Simulation summary

rev-vdW-DF2 run on In2AsSb(100) surface in Pmn21, 4.5 Å film (remark: doubtful: it includes the strain energy of another functional's geometry) finished: surface energy σ = 0.44 J/m^2
DFT-PBE run on Si2CGe(11-20) surface in R3m, 5.0 Å film (remark: doubtful: it includes the strain energy of another functional's geometry) finished: surface energy σ = 0.56 J/m^2
PBE+D3(BJ) run on BiSbSeTe2 in R3m, As substituting for Se, 25% As finished: unit-cell parameter a = 4.213 Å, lattice constant c = 29.41 Å, mean dopant–neighbour distance over the 6 closest atoms = 2.978 Å, per-atom volume change ΔV/V0 = -1.746 %
DFT-PBE run on rock salt indium arsenide finished: formation energy = -0.04 eV per atom; vs lab value: InAs (F-43m): formation enthalpy = -58.6 kJ/mol, or -0.304 eV/atom (298 K)
DFT-PBE run on hafnium germanate(100) surface in I-4m2, 5.7 Å film (remark: doubtful: it includes the strain energy of another functional's geometry) finished: surface energy σ = 0.80 J/m^2
PET-OMat-S (machine-learned potential) run on GeC3 in Imm2 finished: formation energy = 0.64 eV per atom
PET-OMat-S (machine-learned potential) run on hcp cadmium, substitutional Pb atom (Pb_Cd), under +2% of biaxial strain in the (0001) plane, 1 in 36 finished: ΔE_sub = 0.33 eV
HSE06@PBE run on lead selenide in Cmcm finished: theoretical band gap Eg = 1.17 eV; vs lab value: PbSe (Fm-3m): band gap = 0.26 eV (295 K, optical absorption edge)